First-principles data

Formula; Symmetry; Method; Remark; Result; experiment
ordered CdSe0.5S0.5; P-4m2, tetragonal; GGA-PBE; -; "shear modulus (Hill average) 16.25 GPa; Young's modulus (Hill average) 43.93 GPa; energy of mixing from CdS and CdSe in the F-43m structure 6.045 meV/atom"; -
GaAlO3; R32; GGA-PBE; -; "shear modulus (Hill average) 110.9 GPa; Young's modulus (Hill average) 283.8 GPa; elastic constant C11 394.9 GPa; elastic constant C12 158.0 GPa; elastic constant C13 112.4 GPa; elastic constant C33 378.5 GPa"; -
ordered Al0.75Ga0.25N; P-43m, cubic; r²SCAN; -; "shear modulus (Hill average) 124.2 GPa; Young's modulus (Hill average) 310.4 GPa; energy of mixing from GaN and AlN in the F-43m structure 0.279 meV/atom; Poisson's ratio (Hill average) 0.249; Vickers hardness (empirical estimate) 18.76 GPa; longitudinal speed of sound in a polycrystal 9.611 km/s"; -
ordered Sn0.5Si0.5O2; Pmmm, orthorhombic; SevenNet-0+D3(BJ) (machine-learned potential); -; "shear modulus (Hill average) 109.9 GPa; Young's modulus (Hill average) 283.8 GPa; Poisson's ratio (Hill average) 0.291; longitudinal speed of sound in a polycrystal 8.067 km/s; transverse speed of sound in a polycrystal 4.381 km/s; elastic Debye temperature 671.3 K"; -
TiZrHf6N8; Fm-3m, cubic; PET-OMat-S (machine-learned potential); -; "shear modulus (Hill average) 137.5 GPa; Young's modulus (Hill average) 348.8 GPa; highest zone-centre vibration of the computed cell 524.8 cm⁻¹; energy of mixing from Hf3ZrN4 and Hf3TiN4 in the Pm-3m structure -0.440 meV/atom; Poisson's ratio (Hill average) 0.269; longitudinal speed of sound in a polycrystal 6.032 km/s"; -
Rb3B2Ta3O12; P-62m, hexagonal; SevenNet-l3i5+D3(BJ) (machine-learned potential); -; "shear modulus (Hill average) 72.90 GPa; Young's modulus (Hill average) 189.6 GPa; elastic constant C11 310.7 GPa; elastic constant C12 120.4 GPa; elastic constant C13 63.86 GPa; elastic constant C33 312.9 GPa"; -
akimotoite (magnesium metasilicate); -; rigid-ion Morse (force field); -; "shear modulus (Hill average) 76.74 GPa; Young's modulus (Hill average) 202.8 GPa; elastic constant C11 361.6 GPa; elastic constant C12 154.0 GPa; elastic constant C13 81.83 GPa; elastic constant C33 353.8 GPa"; "shear modulus = 132 GPa (single crystal, Brillouin spectroscopy at room conditions), C11 = 472 GPa (ilmenite, single crystal), C12 = 168 GPa (ilmenite, single crystal), C13 = 70 GPa (ilmenite structure, 298 K), C33 = 382 GPa (ilmenite, single crystal); MgSiO3 (phase not stated): Young's modulus = 90 GPa (ceramic)"
ordered Zr0.5Ti0.5Si; Pmn2_1, orthorhombic; MACE-MPA-0 (machine-learned potential); -; "shear modulus (Hill average) 94.44 GPa; Young's modulus (Hill average) 233.2 GPa"; -
HgAuAgSiTe4; I-4, tetragonal; DFT-LDA; doubtful; "shear modulus (Hill average) 16.28 GPa; Young's modulus (Hill average) 44.64 GPa; Poisson's ratio (Hill average) 0.371; longitudinal speed of sound in a polycrystal 3.280 km/s; transverse speed of sound in a polycrystal 1.486 km/s; elastic Debye temperature 161.6 K"; -
InAgRbCsCl6; F-43m, cubic; PET-OMat-S (machine-learned potential); -; "shear modulus (Hill average) 8.88 GPa; Young's modulus (Hill average) 23.81 GPa; highest zone-centre vibration of the computed cell 259.5 cm⁻¹; Poisson's ratio (Hill average) 0.340; longitudinal speed of sound in a polycrystal 3.175 km/s; transverse speed of sound in a polycrystal 1.563 km/s"; -
WZrHf2O8; P-4m2, tetragonal; PET-OMat-S (machine-learned potential); -; "shear modulus (Hill average) 96.40 GPa; Young's modulus (Hill average) 246.7 GPa; elastic constant C11 382.4 GPa; elastic constant C12 212.3 GPa; elastic constant C13 60.27 GPa; elastic constant C33 302.2 GPa"; -
Mn2FeCo; P4mm; MEAM (force field); -; "shear modulus (Hill average) 49.94 GPa; Young's modulus (Hill average) 136.2 GPa; elastic constant C11 185.3 GPa; elastic constant C12 164.6 GPa; elastic constant C13 147.5 GPa; elastic constant C33 203.4 GPa"; -
Hg2ZnTe3; Imm2; PET-MAD-S 1.6 (machine-learned potential); -; "shear modulus (Hill average) 15.91 GPa; Young's modulus (Hill average) 42.38 GPa; Poisson's ratio (Hill average) 0.332; longitudinal speed of sound in a polycrystal 2.976 km/s; transverse speed of sound in a polycrystal 1.494 km/s; elastic Debye temperature 155.6 K"; -
Si4C2SnGe; I-4, tetragonal; DFT-LDA; -; "shear modulus (Hill average) 91.29 GPa; Young's modulus (Hill average) 221.4 GPa; highest zone-centre vibration of the computed cell 694.0 cm⁻¹; Poisson's ratio (Hill average) 0.213; longitudinal speed of sound in a polycrystal 7.509 km/s; transverse speed of sound in a polycrystal 4.536 km/s"; -
InAl3Ni2Co2; I4mm, tetragonal; PET-OMat-S (machine-learned potential); -; "shear modulus (Hill average) 60.51 GPa; Young's modulus (Hill average) 160.3 GPa; highest zone-centre vibration of the computed cell 354.5 cm⁻¹; energy of mixing from CoNiIn2 and CoNiAl2 in the P4/mmm structure 46.73 meV/atom; Poisson's ratio (Hill average) 0.325; longitudinal speed of sound in a polycrystal 5.767 km/s"; -
Mo2CSi; Pmn2_1, orthorhombic; SevenNet-0 (machine-learned potential); -; "shear modulus (Hill average) 46.99 GPa; Young's modulus (Hill average) 131.1 GPa; Poisson's ratio (Hill average) 0.395; longitudinal speed of sound in a polycrystal 6.021 km/s; transverse speed of sound in a polycrystal 2.511 km/s; elastic Debye temperature 360.4 K"; -
zinc-blende germanium carbide; -; GGA-PBE; -; "shear modulus (Hill average) 147.3 GPa; Young's modulus (Hill average) 343.4 GPa; elastic constant C11 311.1 GPa; elastic constant C12 100.9 GPa; elastic constant C44 184.8 GPa; Poisson's ratio (Hill average) 0.165"; -
CaSrPCl; P4/mmm, tetragonal; GGA-PBEsol; -; "shear modulus (Hill average) 30.22 GPa; Young's modulus (Hill average) 73.65 GPa; elastic constant C11 70.72 GPa; elastic constant C12 30.08 GPa; elastic constant C13 11.86 GPa; elastic constant C33 155.7 GPa"; -
cubic NbSrO3; -; MACE-MPA-0 (machine-learned potential); -; "shear modulus (Hill average) 75.73 GPa; Young's modulus (Hill average) 198.2 GPa; elastic constant C11 337.7 GPa; elastic constant C12 89.84 GPa; elastic constant C44 53.85 GPa; Poisson's ratio (Hill average) 0.308"; -
ordered GeTe0.5Se0.5; Pm, monoclinic; DFT-LDA; -; "shear modulus (Hill average) 31.50 GPa; Young's modulus (Hill average) 77.31 GPa; energy of mixing from GeTe and GeSe in the R3m structure 26.34 meV/atom; Poisson's ratio (Hill average) 0.227; longitudinal speed of sound in a polycrystal 3.828 km/s; transverse speed of sound in a polycrystal 2.274 km/s"; -
Sn3Mg4SiN8; R3m, rhombohedral; GGA-PBE; doubtful; "shear modulus (Hill average) 57.88 GPa; Young's modulus (Hill average) 149.6 GPa; elastic constant C11 225.0 GPa; elastic constant C12 86.03 GPa; elastic constant C13 56.47 GPa; elastic constant C33 231.8 GPa"; -
ordered PbTe0.5S0.5; P4/mmm, tetragonal; rSCAN; -; "shear modulus (Hill average) 28.29 GPa; Young's modulus (Hill average) 71.28 GPa; Poisson's ratio (Hill average) 0.260; longitudinal speed of sound in a polycrystal 3.364 km/s; transverse speed of sound in a polycrystal 1.916 km/s; elastic Debye temperature 202.0 K"; -
Nb2GeSe; Imm2, orthorhombic; PET-MAD-S 1.6 (machine-learned potential); -; "shear modulus (Hill average) 87.79 GPa; Young's modulus (Hill average) 220.5 GPa; Poisson's ratio (Hill average) 0.256; longitudinal speed of sound in a polycrystal 5.809 km/s; transverse speed of sound in a polycrystal 3.327 km/s; elastic Debye temperature 422.6 K"; -
antiperovskite Ca3PbO; Pm-3m; r²SCAN; -; "shear modulus (Hill average) 49.69 GPa; Young's modulus (Hill average) 115.9 GPa; elastic constant C11 115.0 GPa; elastic constant C12 29.36 GPa; elastic constant C44 54.89 GPa; Poisson's ratio (Hill average) 0.166"; -
Au3AgMg4; Im-3m, cubic; SevenNet-l3i5 (machine-learned potential); -; "shear modulus (Hill average) 10.15 GPa; Young's modulus (Hill average) 29.18 GPa; highest zone-centre vibration of the computed cell 240.1 cm⁻¹; energy of mixing from MgAu and MgAg in the Pm-3m structure 2.284 meV/atom"; -
ordered Ge0.5Si0.5O2; Pmmm, orthorhombic; SevenNet-0 (machine-learned potential); -; "shear modulus (Hill average) 151.2 GPa; Young's modulus (Hill average) 378.1 GPa"; -
Pb8TeSSe6; P2/m; MACE-MPA-0 (machine-learned potential); -; "shear modulus (Hill average) 21.48 GPa; Young's modulus (Hill average) 55.26 GPa; highest zone-centre vibration of the computed cell 189.6 cm⁻¹; energy of mixing from Pb4SSe3 and Pb4TeSe3 in the R-3m structure 7.280 meV/atom; Poisson's ratio (Hill average) 0.286; longitudinal speed of sound in a polycrystal 3.034 km/s"; -
Lu2Si4TaNbO16; P-4m2, tetragonal; MACE-MPA-0 (machine-learned potential); -; "shear modulus (Hill average) 93.90 GPa; Young's modulus (Hill average) 244.1 GPa; highest zone-centre vibration of the computed cell 1037 cm⁻¹; energy of mixing from LuSi2NbO8 and LuSi2TaO8 in the I-4m2 structure 0.052 meV/atom; Poisson's ratio (Hill average) 0.300; longitudinal speed of sound in a polycrystal 7.295 km/s"; -
FePt2Ni4; R-3m; SevenNet-l3i5 (machine-learned potential); -; "shear modulus (Hill average) 67.17 GPa; Young's modulus (Hill average) 184.8 GPa; elastic constant C11 372.4 GPa; elastic constant C12 210.8 GPa; elastic constant C13 173.2 GPa; elastic constant C33 377.1 GPa"; -
NbRu2Al; P4/mmm; MACE-MPA-0 (machine-learned potential); -; "shear modulus (Hill average) 117.9 GPa; Young's modulus (Hill average) 307.6 GPa; elastic constant C11 428.3 GPa; elastic constant C12 173.6 GPa; elastic constant C13 179.2 GPa; elastic constant C33 437.9 GPa"; -
WSiC2; R3m, rhombohedral; PET-OMAD-S (machine-learned potential); -; "shear modulus (Hill average) 82.80 GPa; Young's modulus (Hill average) 221.7 GPa; elastic constant C11 354.7 GPa; elastic constant C12 144.6 GPa; elastic constant C13 157.0 GPa; elastic constant C33 450.9 GPa"; -
Mo3WSe4Te4; P-6m2, hexagonal; rev-vdW-DF2; -; "shear modulus (Hill average) 33.16 GPa; Young's modulus (Hill average) 79.83 GPa; elastic constant C11 149.0 GPa; elastic constant C12 33.92 GPa; elastic constant C13 12.92 GPa"; -